DFT results

[r2SCAN-L] D03 Mn3Ga (space group Fm-3m, #225) (remark: not the ground state): enthalpy of formation = -0.1 eV atom⁻¹
[BEEF-vdW] tetragonal Al-Y compound Al5Y (space group P4/mmm, #123): enthalpy of formation = -0.1 eV atom⁻¹
[DFT (r2SCAN)] Ta2ZrC3 (space group P4/nmm): enthalpy of formation = -0.8 eV atom⁻¹
[DFT (r2SCAN)] orthorhombic Ca4Zn4Si3Ge (space group Imm2, #44): enthalpy of formation = -0.6 eV atom⁻¹
[TM] tetragonal lanthanum aluminum telluride (La2AlTe) (space group P4/mmm, #123): enthalpy of formation = -0.8 eV atom⁻¹
[hybrid DFT (HSE06)] orthorhombic La2Au4Zn2GaSn (space group C222, #21): enthalpy of formation = -0.6 eV atom⁻¹
[OFR2] hexagonal scandium lanthanum silicide (Sc2LaSi6) (space group P6/mmm, #191): enthalpy of formation = -0.4 eV atom⁻¹
[hybrid DFT (HSE06)] tetragonal MgGa2SiO6 (space group I4/m, #87) (remark: doubtful: it includes the strain energy of another functional's geometry): enthalpy of formation = -1.9 eV atom⁻¹
[DFT (PBEsol)] cubic Ti-Rh-Cu compound TiRhCu4 (space group F-43m, #216): enthalpy of formation = -0.2 eV atom⁻¹
[RPA@r2SCAN] tetragonal silver scandium tin oxide (AgScSnO4) (space group I-4, #82): enthalpy of formation = -1.9 eV atom⁻¹
[hybrid DFT (HSE06)] monoclinic Ag2MgGeSeTe3 (space group Cm, #8): enthalpy of formation = -0.4 eV atom⁻¹
[DFT (PBEsol)] monoclinic CdPbAsSb (space group Cc, #9): enthalpy of formation = 0.1 eV atom⁻¹
[DFT (r2SCAN)] tetragonal YRu2GeP (space group I4mm, #107): enthalpy of formation = -1.0 eV atom⁻¹
[DFT (PBEsol)] monoclinic lead metavanadate (PbV2O6) (space group C2/m, #12): enthalpy of formation = -2.2 eV atom⁻¹ [lab value: PbV2O6 (Pnma): formation enthalpy = -1842 kJ/mol, or -2.121 eV/atom (room-temperature solution calorimetry)]
[hybrid DFT (HSE06)] orthorhombic strontium lanthanum silicide (SrLaSi2) (space group Cmcm, #63): enthalpy of formation = -0.7 eV atom⁻¹
[DFT (r2SCAN)] orthorhombic cesium silver fluoride (CsAg2F3) (space group Immm, #71): enthalpy of formation = -1.7 eV atom⁻¹